DFT results

tetragonal BaCo2Ge2 (No. 139); PBEsol; lowest zone-center optical phonon frequency (negative if imaginary) 108.6 cm^-1
orthorhombic LaYPt2 (No. 38); GAM; calculated band gap 0.00 eV
rhombohedral Y2RuTe (No. 166); LDA (remark: doubtful); avg. Fermi velocity v_F 2.296 10⁵ m/s
monoclinic CuGaI4 (No. 5); PBEsol; atomic volume 35.5 Å³/atom; vs lab value: CuGaI4 (I-4): volume 35.91 Å³/atom (diffraction)
tetragonal Sr2Pd (No. 140); r2SCAN; E_form -0.40 eV atom⁻¹
tetragonal TiCuAl4 (No. 139); PET-MAD-S 1.6 (machine-learned potential); atomic volume 18.4 Å³/atom
orthorhombic BaCuO2 (No. 65); HSE12; calculated band gap 0.00 eV
monoclinic InAl3P2Sb2 (No. 5); r2SCAN; E_form -0.42 eV atom⁻¹
tetragonal Cs2MgCdAs2 (No. 115); PBEsol+D3(BJ); hole effective mass (harmonic mean over directions) 0.476 m_0
monoclinic Ga3AlSbAs3 (No. 6); PET-OMat-S (machine-learned potential); bulk modulus B 54 GPa
orthorhombic Hf2Ta2CN3 (No. 47); r2SCAN; atomic volume 11.3 Å³/atom
monoclinic Rb2BaThSe4 (No. 10); r²SCAN+D3(BJ)-ATM+SOC; atomic volume 35.3 Å³/atom
trigonal LiRhS2 (No. 164); rMS-RPBEl; calculated band gap 1.22 eV
cubic HfTi3P4 (No. 221); HSE06; calculated band gap 0.00 eV
SnGeO4 (I-4m2); MACE-MPA-0+D3(BJ) (machine-learned potential); atomic volume 12.4 Å³/atom
Y2Ni2Cu (Immm); r2SCAN; lowest zone-center optical phonon frequency (negative if imaginary) 113.2 cm^-1
rhombohedral Al5N2P2Sb (No. 160); PET-OMat-S (machine-learned potential); E_form -0.45 eV atom⁻¹
Sr2PdAl2Ga (P-6m2); PBEsol (remark: without LO-TO splitting); maximum zone-center phonon frequency (no LO-TO splitting) 313 cm^-1
TaWCSe2 (P3m1); r²SCAN+rVV10; near-Fermi-level density of states (DOS, window half-width ≈ 0.2 eV) 0.370 states/eV per atom
rhombohedral Sc6WO12 (No. 148), +1.8% [1-100]/[0001] shear strain; HSE06; avg. NN distance r_NN 1.989 Å; d_min(O–first shell) 1.906 Å; largest O–ligand distance in the first coordination shell 2.218 Å
MgBeSn2P2As2 (P1); PET-OMat-S (machine-learned potential); bulk modulus B 57 GPa
monoclinic MgCdH2O2F2 (No. 6); r²SCAN+D3(BJ)-ATM (remark: without LO-TO splitting); maximum zone-center phonon frequency (no LO-TO splitting) 3631 cm^-1
Mg4Bi2AsPO12 (Amm2); r²SCAN+D3(BJ); calculated band gap 4.17 eV
Sc3AlN4 (Pm-3m), +1.5% biaxial strain in the (001) plane; r2SCAN; energy difference ΔE with respect to the unstrained lattice 6.379 meV atom⁻¹; average in-plane stress (tensile positive) 6.350 GPa
TlScCdF6 (P312), on the lattice of CsScCdF6; PBEsol; calculated direct gap E_g,dir 4.780 eV
tetragonal ZnMgS2 (No. 123); rMGGAC; calculated direct gap E_g,dir 1.844 eV
monoclinic PdPtAuCu2 (No. 8), under 10 GPa pressure; PET-OMat-S (machine-learned potential) (remark: without LO-TO splitting); maximum zone-center phonon frequency (no LO-TO splitting) 224 cm^-1
tetragonal Cs2TlVSe4 (No. 121); GW (G₀W₀@r²SCAN); calculated band gap 3.13 eV
monoclinic InGaAlN3 (No. 8), under biaxial strain of +1.6% in the (010) plane; HSE06; calculated direct gap E_g,dir 2.178 eV
triclinic Zn3InAlSe3S3 (No. 1); PET-OMat-S (machine-learned potential); polycrystalline transverse sound velocity 2.349 km/s; Debye characteristic temperature from elastic data 269.5 K
zinc blende HgTe, under biaxial strain of -4.5% in the (001) plane; Stillinger-Weber (force field); atomic volume 32.5 Å³/atom; vs lab value: unstrained HgTe (F-43m): volume 33.50 Å³/atom (diffraction)
Al4TiSnO10 (Amm2); MACE-MPA-0 (machine-learned potential); E_form -2.88 eV atom⁻¹